First-principles data

* rhombohedral KNbO3 (space group R3m): DD-RSH-CAM theoretical widest gap near the Fermi level 4.701 eV, theoretical gap between filled and empty levels 4.701 eV
* stannite Cu2HgS4Sn, Al substitutional on Sn, 1 in 4: DFT (r2SCAN) theoretical widest gap near the Fermi level 0.247 eV, theoretical gap between filled and empty levels 0.000 eV; vs measured: undoped Cu2HgS4Sn (I-42m): band gap = 0.83 eV (powder, UV/Vis/NIR diffuse reflectance)
* Pd6SnSr2 (space group C2/m): BLYP density of states within about 0.4 eV of the Fermi level 0.387 states/eV per atom
* GeMgO6Y2 (space group R-3): r²SCAN+rVV10 volume 10.8 Å³/atom